Calculated properties

## TiIrO4 (Cmmm, no. 65), +1.5% axial strain along [001] at fixed cross-section
DFT-PBE results
calculated band gap: 0.00 eV

## ZrTiH2 (Pmmm, no. 47), +2% (010) biaxial strain
DFT-PBE results
density of states within about 0.2 eV of the Fermi level: 0.601 states/eV per atom
mean Fermi velocity: 2.682 10⁵ m/s
energy relative to the unstrained cell: 6.190 meV/atom
mean in-plane stress, positive in tension: 4.267 GPa

## TaNbCN (P63mc, no. 186), +0.8% (0001) biaxial strain
DFT-PBEsol results
strain normal to the (0001) plane: -0.530 %

## strontium magnesium tungstate (Sr2MgWO6) (I4/m, no. 87), +2% (001) biaxial strain
DFT (LDA) results
lowest optical phonon at the zone centre (negative if imaginary): -66.49 cm⁻¹

## Mg3ZnSe4 (P-43m)
HSE06+D3(BJ) results
calculated band gap: 3.12 eV

## CoPdGeSi (Pmn21)
TPSS results
remark: doubtful: it includes the strain energy of another functional's geometry
energy of formation: -0.39 eV/atom

## MoNiCu (P3m1, no. 156), with the lattice vectors of CoNiCu
DFT (LDA) results
density of states within about 0.2 eV of the Fermi level: 0.927 states/eV per atom
mean Fermi velocity: 4.503 10⁵ m/s

## AuAlS2 (P4/mmm), -1% biaxial strain in the (010) plane
DFT (LDA) results
density of states within about 0.4 eV of the Fermi level: 0.318 states/eV per atom

## Sc4YAlN6 (C2, no. 5)
PET-OMAD-S (machine-learned potential) results
shear modulus (Hill average): 138.9 GPa
Young's modulus (Hill average): 337.5 GPa

## KFeSSe (Cc, no. 9)
DFT-PBEsol results
remark: not the ground state
net moment: 0.66 μB/atom

## 51R-SiC (R3m), +0.75% uniaxial strain along [0001]
DFT-r2SCAN results
mean electron mass: 0.47 m_e
measured: unstrained SiC (α, wurtzite, P63mc): electron mass = 0.6 m_e

## Ni2TlSe2 (I4/mmm, no. 139)
LAK results
density of states within about 0.2 eV of the Fermi level: 0.983 states/eV per atom

## W2SeTe3 (P-6m2), P3m1 order with 15% unlike pairs
PET-OMat-S+D3(BJ) (machine-learned potential) results
bulk modulus: 50 GPa

## Mg2CdZnO4 (P3m1, no. 156), +2% (11-20) biaxial strain
PET-OMat-S (machine-learned potential) results
volume: 13.7 Å³/atom

## double perovskite Ba2FeMoO6 (Fm-3m)
DFT-PBE results
energy of formation: -2.32 eV/atom

## Al4AsSb3 (Cm, no. 8), +0.75% (010) biaxial strain
DFT-PBEsol results
hole mass (harmonic mean over directions): 0.175 m_e
energy relative to the unstrained cell: 1.077 meV/atom
mean in-plane stress, positive in tension: 0.860 GPa

## InAl2AsSb2 (Cm)
GW (G0W0 from LDA) results
calculated smallest direct gap: 0.981 eV

## Pb3Zr2Se7 (I4/mmm)
LAK results
calculated band gap: 0.30 eV

## 2H-ScCuO2 (P63/mmc)
rigid-ion Morse (force field) results
remark: without LO-TO splitting
top optical phonon: 865 cm-1

## Hf3S4Se2 (P3m1)
PET-MAD-S 1.6+D3(BJ) (machine-learned potential) results
lowest optical phonon at the zone centre (negative if imaginary): 12.39 cm⁻¹

## molybdenum(IV) sulfide (MoS2), sheet
r²SCAN+rVV10+SOC results
energy of formation: -1.00 eV/atom

## K2HgSnCl6 (P4/mmm), on the lattice of K2PbSnCl6
DFT-PBE results
mean distance to the nearest neighbour: 2.938 Å
mean distance from the Hg site to its 6 nearest neighbours: 2.767 Å

## Ba3MgP2O (P4/mmm, no. 123)
PBEsol+U results
hole mass (harmonic mean over directions): 0.344 m_e

## alpha-quartz GeO2 (P3221)
DFT-r2SCAN results
volume: 13.6 Å³/atom
measured: volume = 13.54 Å³/atom (298 K, diffraction)